DFT results

TiO2 (Pca21), at 10 GPa | PET-MAD-S 1.6 (machine-learned potential) | V/N: 9.0 A^3/atom; vs expt.: TiO2 (P42/mnm) at ambient pressure: volume = 10.41 Å³/atom (diffraction)